Formula & Symmetry & Case & Theory & Remark & Volume [Å³ per atom] & measured \\
\hline
LaY2Co2B2O3 & I4/mmm & +0.5% biaxial strain in the (001) plane & PBEsol & - & 12 & - \\
tetragonal Pd$_2$Co$_3$Pt$_2$Ni & I$\bar{4}$m2, No. 119 & (100) biaxial strain, ε = +0.75% & PBEsol & - & 13 & - \\
triclinic C$_9$H$_7$N$_5$ & P$\bar{1}$, No. 2 & under 1.5 GPa pressure & rVV10 & - & 9 & C9H7N5 (P-1) at ambient pressure: volume = 10.68 Å³/atom (293 K, diffraction) \\
Au6CeSi2 & No. 123 & - & HSE06 & doubtful: the run may have ended in a false, metastable or unconverged electronic or spin state & 18 & - \\
monoclinic Cu$_2$CdSnSe$_4$ & C2, No. 5 & - & PET-OMAD-S (machine-learned potential) & - & 24 & Cu2CdSnSe4 (I-42m): volume = 24.26 Å³/atom (diffraction) \\
tetragonal Hf$_2$Fe$_2$RhPdAl$_2$ & P$\bar{4}$m2, No. 115 & - & PBEsol & - & 14 & - \\
AlSb & Cm & - & PBEsol & - & 24 & AlSb (F-43m): volume = 28.86 Å³/atom (diffraction) \\
orthorhombic SrMnIrAs$_2$ & F222, No. 22 & under uniaxial strain of +0.8% in the [001] direction & optPBE-vdW & - & 20 & - \\
Ca2NiN2 & C2/m & +0.5% uniaxial strain along [010] & PBEsol & - & 15 & unstrained Ca2NiN2 (I4/mmm): volume = 15.56 Å³/atom (297 K, diffraction) \\
CuCN & P6mm & +2.4% biaxial strain in the (11-20) plane & PBEsol & - & 15 & - \\
Sn3GeSi8 & Cm & -2.25% uniaxial strain along [001] & r2SCAN & - & 25 & - \\
monoclinic BaSrZrS$_4$ & P2$_1$/m, No. 11 & - & r2SCAN & - & 30 & - \\
Li2S & Pnma & - & PET-OMat-S (machine-learned potential) & - & 14 & Li2S (Fm-3m): volume = 15.62 Å³/atom (diffraction) \\
tetragonal CO$_2$ & P4$_2$/mnm, No. 136 & - & MACE-MPA-0+D3(BJ) (machine-learned potential) & doubtful: it relaxed to a cell whose proportions differ from the given one's by over 8% & 17 & CO2 (Pa-3): volume = 14.82 Å³/atom (150 K, diffraction) \\
hexagonal BTe$_3$O$_3$F$_{15}$ & P6$_3$/m, No. 176 & - & PET-OMAD-S+D3(BJ) (machine-learned potential) & - & 15 & volume = 15.40 Å³/atom (diffraction) \\
tetragonal Ga$_3$Al$_2$As$_5$ & I$\bar{4}$m2, No. 119 & under uniaxial strain of -1.5% in the [100] direction & TPSS & - & 23 & - \\